DFT results

With r2SCAN meta-GGA, we obtain for BaO6Br2 (No. 15) a lattice constant a of 12.35 Å, a lattice constant b of 7.993 Å, a lattice constant c of 8.580 Å, a density of 3.993 g/cm³, a mean distance to the nearest neighbour of 1.787 Å and a β of the conventional cell of 129.5 °. Measurements on BaO6Br2 (C2/c) find a = 13.315, b = 7.902, c = 8.58 Å (single crystal, single-crystal X-ray diffraction, on the paper's own axes).
Calculations on the Cd_Ca defect in CaPtSiGe2 (No. 107) (1/5 substitution) with r2SCAN meta-GGA yield a lattice constant a of 4.314 Å, a lattice constant c of 10.17 Å, a mean distance from the doped site to its 18 nearest neighbours of 3.374 Å and a change in volume per atom of -0.340 %.
With r2SCAN meta-GGA, we obtain for the W_Zr defect (site 1 of 2) in Hf2Zr2NbN5 (No. 5) (1/6 substitution) a lattice constant a of 5.518 Å, a lattice constant b of 16.03 Å, a lattice constant c of 3.189 Å, a mean distance from the doped site to its 6 nearest neighbours of 2.252 Å and a change in volume per atom of -1.069 %.
Calculations on a 2D form of BiIn2SbTe6 with r2SCAN meta-GGA yield a lattice constant a of 4.326 Å, a lattice constant b of 7.452 Å and a height between the outermost atoms of 7.188 Å.
With rVV10, we obtain for Au substituting for Si in 1T-SiTe2 (P-3m1) (25% Au) a lattice constant a of 4.011 Å, a lattice constant c of 5.962 Å, a mean distance from the doped site to its 6 nearest neighbours of 2.835 Å and a change in volume per atom of -3.376 %.
With r2SCAN meta-GGA, we obtain for Cu substituting for Fe in Fe2Co3Pt3 (Pmmm) (1 in 8) a lattice constant a of 3.671 Å, a lattice constant b of 3.720 Å, a lattice constant c of 7.658 Å, a mean distance from the doped site to its 12 nearest neighbours of 2.643 Å and a change in volume per atom of -0.014 %.
Calculations on Zr2Ag (No. 139) with DFT (PBEsol) yield a lattice constant a of 3.215 Å and a lattice constant c of 11.90 Å. In experiments on Zr2Ag (I4/mmm), a = 3.246, c = 12.004 Å (MoSi2 type).
With r2SCAN meta-GGA, we obtain for the Li_Ni defect (site 3 of 4) in Ti2Co3Ni4Al5 (No. 99) (25% Li doping) a lattice constant a of 2.809 Å, a lattice constant c of 22.66 Å, a mean distance from the doped site to its 14 nearest neighbours of 3.079 Å and a change in volume per atom of 6.662 %.
With r²SCAN+D3(BJ), we obtain for InBi2Se4 (No. 166) a lattice constant a of 4.149 Å, a lattice constant c of 38.97 Å, a density of 7.276 g/cm³, a mean distance to the nearest neighbour of 2.866 Å and a mean spacing of the layers of 12.99 Å.
With r2SCAN meta-GGA, we obtain for Nb4AlC3 MAX phase a lattice constant a of 3.142 Å and a lattice constant c of 24.26 Å. In experiments on Nb4AlC3 (P63/mmc), a = 3.123, c = 24.109 Å (413 MAX phase).
With DFT (PBEsol), we obtain for the O_Br defect in hexagonal LaBr3 (No. 176) (5.56% O doping) a lattice constant a of 8.063 Å, a lattice constant c of 4.320 Å, a mean distance from the doped site to its 11 nearest neighbours of 3.368 Å and a change in volume per atom of 0.840 %.
With r2SCAN meta-GGA, we obtain for ZrCo2Zn (Fm-3m) a lattice constant a of 5.983 Å.
With r²SCAN+rVV10, we obtain for S substituting for Te (next to 3 As) in Sn2As2Te5 (P-3m1) (1 in 20) a lattice constant a of 4.238 Å, a lattice constant c of 17.09 Å, a mean distance from the doped site to its 3 nearest neighbours of 2.670 Å and a change in volume per atom of -0.407 %.
Calculations on the Sr_Hf defect in CdI2-type HfS2 (1/9 substitution) with r²SCAN+rVV10 yield a lattice constant a of 3.709 Å, a lattice constant c of 5.729 Å, a mean distance from the doped site to its 6 nearest neighbours of 2.828 Å and a change in volume per atom of 1.675 %.
Calculations on the Au_Cu defect in Mg2NiCu (No. 225) (1/8 substitution) with r2SCAN meta-GGA yield a lattice constant a of 6.150 Å, a mean distance from the doped site to its 8 nearest neighbours of 2.704 Å and a change in volume per atom of 1.040 %.
With r2SCAN meta-GGA, we obtain for Li substituting for Ge in In2Ge2O7 (Fd-3m) (1 in 8) a lattice constant a of 9.779 Å, a mean distance from the doped site to its 6 nearest neighbours of 2.076 Å and a change in volume per atom of 1.260 %.